DFT results

Calculations on the (11-20) surface of ScZnInO4 (R3m) (6.9 Å film) with PBE yield a mean nearest-neighbour distance of 1.993 Å, a film thickness t from the outermost nuclear positions of 5.295 Å and a shortest interatomic distance of 1.896 Å. With PBEsol, we obtain for B substituting for Si (site 1 of 4) in GeSi2N4 (Pm) (1 in 8) a unit-cell parameter a of 7.693 Å, a length of lattice vector b of 2.939 Å, a unit-cell parameter c of 7.710 Å, a doped-site bond distance d_avg, averaged over the 4 nearest neighbours of 1.610 Å and a volume change per atom of -2.443 %. Calculations on LaOs4As12 (Im-3) with rev-vdW-DF2 (remark: doubtful) yield a density of states within about 0.4 eV of the Fermi energy of 0.294 states/eV per atom. Measurements on GaTe (P63/mmc) find a smallest direct gap of 1.45 eV (film, optical transmission). Calculations on a two-dimensional structure of β-gallium monotelluride (layer count 3) with PBE+D3(BJ) yield a calculated E_g (direct) of 1.082 eV. Calculations on the neutral Cd vacancy (site 3 of 4) in Cd4Zn2S3Se3 (P3m1, no. 156) (36-site supercell) with PBE (remark: doubtful) yield a net spin magnetic moment per cell of 0.497 μ_B and a largest local magnetic moment (spin contribution) of 0.102 μ_B. With HSE06@PBE, we obtain for a two-dimensional structure of PbSn2O3 (P21/m, no. 11) (layer count 2) an E_vac − E_VBM of 4.95 eV. Calculations on a (11-20)-oriented surface of TiSiC2 (P63mc, no. 186) (d_slab = 6.4 Å) with PBE yield an E_vac − E_CBM of 3.44 eV. With PBE0@PBE, we obtain for a (1 1 0)-oriented surface of Mg2SO (P4/mmm, no. 123) (d_slab = 4.9 Å) a calculated band gap of 5.17 eV. Calculations on Ti3Ni3Cd2Si (Amm2, no. 38) with WC (remark: doubtful: it includes the strain energy of another functional's geometry) yield an E_mix (ref. TiNiCd and TiNiSi, both P-62m) of -28.23 meV/atom. With MACE-MPA-0+D3(BJ) (machine-learned potential), we obtain for a (0 1 0)-oriented surface of CdZnO2 (Cm, no. 8) (d_slab = 5.1 Å) a surface energy per unit area of 1.06 J/m². With SevenNet-l3i5+D3(BJ) (machine-learned potential), we obtain for Sn2PtS4Se2 (C2/m) (remark: without LO-TO splitting) a highest-frequency Γ mode without LO–TO splitting of 306 cm^-1. Calculations on Hf3WO8 (P1, no. 1) with PBEsol yield a mean atomic volume of 11.1 Å³ per atom. With revPBE+D3(BJ), we obtain for a two-dimensional structure of BiSbSeTe2 (R3m, no. 160) (layer count 2) (remark: doubtful) an E_vac − E_VBM of 4.73 eV. With r2SCAN, we obtain for a (11-20)-oriented surface of SnGeSTe (R3m, no. 160) (d_slab = 8.3 Å) an E_vac − E_VBM of 4.79 eV. Calculations on neutral antisite Ti on the Si sublattice (7-fold site) in TiNiSi4 (R-3m, no. 166) (relative to the pure elements, supercell of 24 atoms) with PET-OMAD-S (machine-learned potential) yield a formation enthalpy of 1.51 eV. Calculations on a (10-10)-oriented surface of TiMoC2 (R-3m, no. 166) (d_slab = 5.3 Å) with PBE yield a calculated band gap of 0.00 eV.